Simulation summary

Within DFT-PBEsol, cubic ZrAgNi$_{4}$ [F$\bar{4}$3m] (remark: without LO-TO splitting) is found to have a maximum zone-center phonon frequency (no LO-TO splitting) of 373 cm⁻¹.

tetragonal ScMgAu$_{2}$ [P4/mmm] was studied in AM05 (remark: without LO-TO splitting), where its maximum zone-center phonon frequency (no LO-TO splitting) equals 268 cm⁻¹.

Within r2SCAN+rVV10, trigonal TiHfPtSe$_{6}$ [P312] (remark: without LO-TO splitting) is found to have a maximum zone-center phonon frequency (no LO-TO splitting) of 252 cm⁻¹.

Within DFT-PBEsol, monoclinic Zr$_{6}$ScGa$_{2}$N$_{3}$ [C2/m] (remark: without LO-TO splitting) is found to have a maximum zone-center phonon frequency (no LO-TO splitting) of 540 cm⁻¹.

trigonal Ba$_{3}$PbTa$_{2}$O$_{9}$ [P$\bar{3}$m1] was studied in MACE-MPA-0 (machine-learned potential) (remark: without LO-TO splitting), where its maximum zone-center phonon frequency (no LO-TO splitting) equals 764 cm⁻¹.

tetragonal ordered Sn$_{0.25}$Si$_{0.75}$ [P$\bar{4}$m2] (under an applied pressure of 0.5 GPa) was studied in PET-MAD-S 1.6 (machine-learned potential) (remark: without LO-TO splitting), where its maximum zone-center phonon frequency (no LO-TO splitting) equals 464 cm⁻¹.

Within MACE-MPA-0 (machine-learned potential), hexagonal aluminum antimonide [P6$_{3}$/mmc] (-2% equibiaxial strain in (0001)) (remark: without LO-TO splitting) is found to have a maximum zone-center phonon frequency (no LO-TO splitting) of 223 cm⁻¹. As measured, unstrained AlSb (F-43m) has a highest zone-centre phonon of 319 cm⁻¹ (infrared reststrahlen reflectivity).

Within PET-OMat-S (machine-learned potential), anti-NiAs-type niobium nitride (-0.5% equibiaxial strain in (11$\bar{2}$0)) (remark: without LO-TO splitting) is found to have a maximum zone-center phonon frequency (no LO-TO splitting) of 652 cm⁻¹.

orthorhombic Sr$_{2}$CdPSb [Cmc2$_{1}$] (cell parameters taken from Sr$_{2}$CdAsSb) was studied in DFT-PBEsol (remark: without LO-TO splitting), where its maximum zone-center phonon frequency (no LO-TO splitting) equals 225 cm⁻¹.

trigonal CaYCu$_{2}$Ge$_{2}$ [P$\bar{3}$m1] was studied in SG4 (remark: without LO-TO splitting), where its maximum zone-center phonon frequency (no LO-TO splitting) equals 231 cm⁻¹.

rhombohedral Cd$_{4}$HgS$_{3}$Te$_{2}$ [R3m] (applied [11$\bar{2}$0]–[1$\bar{1}$00] shear of +2.25%) was studied in DFT (r2SCAN) (remark: without LO-TO splitting), where its maximum zone-center phonon frequency (no LO-TO splitting) equals 284 cm⁻¹.

SrMg2Y [P4/mmm] was studied in DFT-PBEsol (remark: without LO-TO splitting), where its maximum zone-center phonon frequency (no LO-TO splitting) equals 203 cm⁻¹.

Within DFT-PBEsol, orthorhombic silver thiophosphate [Pmn2$_{1}$] (remark: without LO-TO splitting) is found to have a maximum zone-center phonon frequency (no LO-TO splitting) of 520 cm⁻¹.

Within PET-OMAD-S (machine-learned potential), tetragonal ordered Si$_{0.5}$Ge$_{0.25}$Sn$_{0.25}$ [P$\bar{4}$m2] (remark: without LO-TO splitting) is found to have a maximum zone-center phonon frequency (no LO-TO splitting) of 369 cm⁻¹.

Within PET-MAD-S 1.6+D3(BJ) (machine-learned potential), monoclinic WAlO$_{4}$ [C2/m] (applied [100]–[010] shear of +3%) (remark: without LO-TO splitting) is found to have a maximum zone-center phonon frequency (no LO-TO splitting) of 899 cm⁻¹.

monoclinic FeAlO$_{4}$ [P2$_{1}$/c] was studied in CHGNet 0.3.0 (machine-learned potential) (remark: not the ground state; without LO-TO splitting), where its maximum zone-center phonon frequency (no LO-TO splitting) equals 695 cm⁻¹.